formula, space group, case, method, remark, result, observed
AlZnPSe, R3m, +0.8% equibiaxial strain in (0001), PBEsol, -, lowest optical phonon at the zone centre (negative if imaginary) 76.58 cm⁻¹, -
PbSc2, P63/mmc, at the lattice parameters of Sc2Sn, PBEsol, without LO-TO splitting, top optical phonon 236 cm⁻¹, -
HgNa2S2, I4/mmm, -, r²SCAN, -, mean electron mass 0.38 electron masses, -
ordered InP0.25As0.25Sb0.5, P-4m2, -, SevenNet-l3i5 (machine-learned potential), -, shear modulus (Hill average) 18.10 GPa; Young's modulus (Hill average) 47.66 GPa; elastic constant C11 69.47 GPa; elastic constant C12 25.05 GPa; elastic constant C13 34.02 GPa; elastic constant C33 64.20 GPa, -
Al2Te5, I4/m, at the lattice parameters of In2Te5, MVS, -, calculated smallest direct gap 2.111 eV, -
CsBrF2, Pnnm, at 4 GPa, WC, -, calculated smallest direct gap 3.437 eV, -
hexagonal FeInO3, P63/mmc, at 3 GPa, HSE06, not the ground state, lowest optical phonon at the zone centre (negative if imaginary) 80.99 cm⁻¹, -
GaB2As3, P3m1, at the lattice parameters of GaB2P3, r²SCAN, without LO-TO splitting, top optical phonon 768 cm⁻¹, -
ordered Ga0.2Al0.8P0.2Sb0.8, R3m, -, MACE-MPA-0 (machine-learned potential), without LO-TO splitting, top optical phonon 384 cm⁻¹, -
ordered Hf0.2Zr0.8S0.6Se1.4, P3m1, +3% [11-20] uniaxial strain, r²SCAN+rVV10, -, volume 25.1 Å³ per atom, -
Mo2WTa, C2/m, -, EAM (force field), -, shear modulus (Hill average) 116.2 GPa; Young's modulus (Hill average) 303.9 GPa; Poisson's ratio (Hill average) 0.307; longitudinal speed of sound in a polycrystal 5.415 km/s; transverse speed of sound in a polycrystal 2.854 km/s; elastic Debye temperature 375.5 K, -
PbInCuTe3Se, P1, at the lattice parameters of CuInSnTe3Se, HSE06, doubtful, calculated band gap 0.39 eV, -
cobalt monoboride, Pnma, +0.8% equibiaxial strain in (001), LDA, -, density of states within about 0.2 eV of the Fermi level 0.228 states/eV per atom, -
ordered Hf0.5Zr0.5RhAs, R3m, -, LDA, -, energy of formation -1.02 eV per atom, -
Co2PtPdSi2, P4mm, -, PBEsol, without LO-TO splitting, top optical phonon 436 cm⁻¹, -
TiRu, Cmmm, -, r²SCAN+rVV10, -, energy of formation -0.44 eV per atom, TiRu (Pm-3m): formation enthalpy = -154 kJ/mol (calorimetry)
Ta3HfP2, I4mm, -, r²SCAN+SOC, -, volume 16.4 Å³ per atom, -
SnMn3, Fm-3m, -, vdW-DF-cx, not the ground state, net moment 2.36 μB per atom, -
PdNb2Si2, Immm, -, r²SCAN-L, -, density of states within about 0.2 eV of the Fermi level 0.339 states/eV per atom, -
W2Ru2CN, Imm2, -, optB88-vdW, -, density of states within about 0.2 eV of the Fermi level 0.644 states/eV per atom, -
A15 SnMo3, -, -, TM, -, energy of formation -0.07 eV per atom, -
CrMoV2, Fm-3m, -, BLYP, -, density of states within about 0.2 eV of the Fermi level 0.853 states/eV per atom; mean Fermi velocity 5.146 10⁵ m/s, -
inverse Heusler CoMn2Si, -, -, RPA@PBEsol, doubtful: it includes the strain energy of another functional's geometry, energy of formation -0.32 eV per atom, -
α-gallium mononitride, -, -, r²SCAN, -, static permittivity 9.9, "static permittivity = 9 (hexagonal, 298 K)"